Computed values

* MoO3, sheet: PBE0@PBE CBM depth below vacuum 6.05 eV
* Al₃B₃As₄P₂ (Amm2): HSE06@PBE calculated VBM–CBM gap 0.72 eV
* GaScAl₂O₆ (I4̄2m): mBJ electron effective mass m* 1.04 m_e
* sodium chromite (R3̄m): DFT (PBE) D_calc 3.524 g/cm3, mean nearest-neighbour (NN) spacing 2.051 Å, cell length a 3.048 Å, unit-cell edge length c 18.80 Å, average nearest-neighbor distance at the 2-coordinate Na site 2.139 Å
* AuBiF₄ (Cmmm): PBE+D3(BJ) formation enthalpy -1.53 eV per atom
* RuCo2NiSi8 (Cm), at 12 GPa: DFT (r2SCAN) DOS within ~0.4 eV of EF 0.301 states/eV per atom
* LiBiZr2O6 (P4/mmm): MACE-MPA-0+D3(BJ) (machine-learned potential) cell volume per atom 14.2 Å³/atom
* WReS₂Se₂ (P3m1): PBE+D3(BJ) D_calc 8.939 g/cm3, mean nearest-neighbour (NN) spacing 2.443 Å, cell length a 3.188 Å, unit-cell edge length c 12.50 Å, average nearest-neighbor distance at the 6-coordinate W site 2.469 Å
* dimanganese antimonide (P4/nmm): DFT (PBEsol) (remark: not the ground state) DOS within ~0.2 eV of EF 0.908 states/eV per atom, degree of spin polarisation around EF -11.11 %, maximum site-projected spin moment 2.905 Bohr magnetons; vs experiment: ordered moment = 2.13 μB (Cu2Sb type, for Mn, Mn I site)
* TiSiTe₂ (Pmm2), at 1.5 GPa: DFT (PBE) calculated VBM–CBM gap 0.00 eV
* silicon diselenide (P6₂22): DFT (r2SCAN) cell length a 6.714 Å, unit-cell edge length c 7.316 Å, D_calc 3.245 g/cm3, mean nearest-neighbour (NN) spacing 2.298 Å, d_min(Si–any atom) 2.298 Å; vs experiment: SiSe2 (Ibam): density = 3.65 g/cm³
* Ni₂CuSn (Pmm2): MACE-MPA-0 (machine-learned potential) cell volume per atom 13.3 Å³/atom; vs experiment: Ni2CuSn (Fm-3m): volume = 13.05 Å³/atom (diffraction)
* W3Ni2 (I4/mmm): EAM (force field) (remark: doubtful: it relaxed to a cell whose proportions differ from the given one's by over 8%; without LO-TO splitting) highest-frequency Γ mode without LO–TO splitting 230 cm-1
* wurtzite indium antimonide, +0.75% shear strain between [1-100] and [11-20]: DFT (PBE) elastic strain energy 0.076 meV per atom, tangential stress 0.119 GPa
* Rb6ClBr5 (C2/m): SevenNet-l3i5 (machine-learned potential) (remark: without LO-TO splitting) highest-frequency Γ mode without LO–TO splitting 101 cm-1
* BaTi2SnO6 (P4/mmm): PW91 (remark: doubtful) electron effective mass m* 0.62 m_e
* Sr₂GdAu₂ (Pnnm): PBE+U cell volume per atom 30.4 Å³/atom
* Sn2Se3Te (P-3m1): DFT-LDA formation enthalpy -0.29 eV per atom
* antimony trioxide (P4₂/mcm): DFT (PBEsol) cell volume per atom 14.6 Å³/atom; vs experiment: Sb2O3 (Fd-3m): volume = 17.34 Å³/atom (diffraction)
* silica (P3₁21), +3.6% biaxial strain in the (0001) plane, other dimensions held: DFT (PBEsol) total (electronic + ionic) dielectric constant 4.6; vs experiment: unstrained SiO2 (hexagonal, P3121): static permittivity = 4.5 (at 1 MHz)
* CdHf₅ (P6̄2m): DFT (r2SCAN) formation enthalpy 0.04 eV per atom
* In₃ScAl₂N₆ (P31m): DFT (r2SCAN) electron effective mass m* 0.21 m_e
* K₂SbNbO₆ (Pmm2): DFT (r2SCAN) (remark: doubtful) mh* (harmonic average over directions) 1.234 m_e
* AgCu₂Al₃ (Fmm2): DFT (r2SCAN) DOS within ~0.2 eV of EF 0.287 states/eV per atom
* In₂PSb (R3m): r2SCAN+rVV10 calculated VBM–CBM gap 0.00 eV
* Pb₂HfTiO₆ (R3m): DFT (PBEsol) lowest zone-centre optic mode frequency (negative when imaginary) -67.24 cm-1, mean high-frequency relative permittivity 6.896, orientationally averaged refractive index in the long-wavelength limit 2.626, ne − no -0.072
* Pd4Al3Si (R3): SCAN (remark: doubtful: it includes the strain energy of another functional's geometry) formation enthalpy -0.96 eV per atom
* Hg₂STe (R3m): DFT-LDA cell volume per atom 29.2 Å³/atom
* In2SeS (R3m): DFT-LDA mh* (harmonic average over directions) 0.171 m_e
* SrTiO₂Se (Pmm2): SevenNet-0 (machine-learned potential) cell volume per atom 18.2 Å³/atom
* TiNb₃Mo₂C₃ (P3m1): PET-OMat-S (machine-learned potential) formation enthalpy -0.43 eV per atom
* Ti₂NbVO₈ (Pmmm), -0.5% biaxial strain in the (001) plane: DFT (PBE) DOS within ~0.4 eV of EF 0.415 states/eV per atom, degree of spin polarisation around EF 59.32 %, maximum site-projected spin moment 1.075 Bohr magnetons, elastic strain energy 0.993 meV per atom, average in-plane stress (tensile positive) -2.783 GPa